DFT results

rocksalt AgBr (space group Fm-3m) | PET-OMAD, harmonic, on a structure that the potential relaxed and DFT didn't | Γ-point TO mode frequency: 89.5 cm-1; vs expt.: zone-centre TO phonon = 80.2 cm⁻¹
monticellite (CaMgSiO4) | BLYP | bulk modulus: 95 GPa; vs expt.: bulk modulus = 113 GPa (olivine, single crystal, 300 K, isothermal, K' fixed at 4, natural sample with minor Fe, high-pressure X-ray diffraction)
scacchite (MnCl2) (space group R-3m) | rVV10 | atomic volume: 23 Å³ per atom
Ta4AlC3 MAX phase | GGA-PBEsol | atomic volume: 13 Å³ per atom; vs expt.: volume = 12.64 Å³/atom (293 K, diffraction)
chalcopyrite CuGaTe2 | RPBE | formation enthalpy: -0.3 eV/atom; vs expt.: formation enthalpy = -168.2 kJ/mol, or -0.4358 eV/atom
α-Sr3(PO4)2 (space group R-3m) | PET-MAD, Reuss's bound at 300 K, on a structure that the potential relaxed and DFT didn't | bulk modulus: 89 GPa; vs expt.: bulk modulus = 89.5 GPa (powder, room-temperature synchrotron XRD in multianvil press to 20 GPa)
w-AlN | PBE+D3 | static relative permittivity: 9; vs expt.: static permittivity = 9.14 (wurtzite, average)
rocksalt RbCl | BEEF-vdW | Γ-point TO mode frequency: 104 cm-1; vs expt.: zone-centre TO phonon = 118 cm⁻¹ (single crystal, far-infrared absorption)
BaSO4 (space group Pnma) | HSE06+D3 (remark: of the electrons alone, at long wavelengths) | refraction index: 1.64 | Δn: 0.0135; vs expt.: refractive index = 1.636 (barite), size of the birefringence = 0.012 (barite, at 589 nm, approximate value)
potassium antimonide (KSb) (space group P21/c) | r2SCAN meta-GGA | E_coh: 2.28 eV/atom
1T-VSe2 (space group P-3m1) | optB88-vdW | G_iso: 24.8 GPa | effective isotropic Young modulus Y: 60.9 GPa | ν (polycrystalline): 0.230 | elastic tensor component C11: 114 GPa | elastic tensor component C12: 17.0 GPa | elastic tensor component C13: 18.6 GPa
X2-Y2SiO5 (space group C2/c) | B3LYP (remark: of the electrons alone, at long wavelengths) | refraction index: 1.77 | Δn: 0.0203; vs expt.: refractive index = 1.8 (at 420 nm, at emission peak wavelength)
cadmium antimonide (CdSb) (space group Pbca) | vdW-DF3-opt2 | bulk modulus: 43 GPa
SmPd2Al3 (space group P6/mmm) | revPBE | lattice parameter a: 5.478 Å | c lattice constant: 4.254 Å; vs expt.: a = 5.397, c = 4.199 Å (single crystal, 20 K, single-crystal neutron diffraction)
tantalum chloride (TaCl4) (space group C2/m) | MS2 | calculated minimum direct band gap: 1.30 eV
Cu3Au-type PdAu3 | MS2 | atomic volume: 16 Å³ per atom
rubidium terbium selenide (RbTbSe2) (space group R-3m) | PBE0 (remark: 4f levels left out) | calculated minimum direct band gap: 4.23 eV
CuInTe2 (space group I-42d) | r2SCANh | calculated band gap: 1.0 eV; vs expt.: band gap = 0.95 eV (chalcopyrite, 298 K)
Lu-Au compound LuAu2 (space group I4/mmm) | HSEsol | atomic volume: 19 Å³ per atom
monoclinic double perovskite Sr2InNbO6, on the r2SCAN+rVV10 structure | r2SCAN meta-GGA | electronic dielectric constant: 4.32
barium yttrium copper oxide (Ba2YCu4O8) (space group Cmmm) | r2SCAN0 | calculated minimum direct band gap: 2.30 eV
B2 ScPt (space group Pm-3m) | r2SCAN+rVV10 | atomic volume: 18 Å³ per atom; vs expt.: volume = 17.45 Å³/atom (diffraction)
B2 NiAl | r2SCAN+rVV10 | atomic volume: 12 Å³ per atom; vs expt.: volume = 11.96 Å³/atom (diffraction)
Li2B4O7 (space group I41cd) | rVV10 | G_iso: 43.5 GPa | effective isotropic Young modulus Y: 96.4 GPa | ν (polycrystalline): 0.109 | elastic tensor component C11: 129 GPa | elastic tensor component C12: -2.8 GPa | elastic tensor component C13: 25.0 GPa; vs expt.: C11 = 128.4 GPa (single crystal, 298 K), C12 = 1.5 GPa (tetragonal), C13 = 30 GPa (single crystal)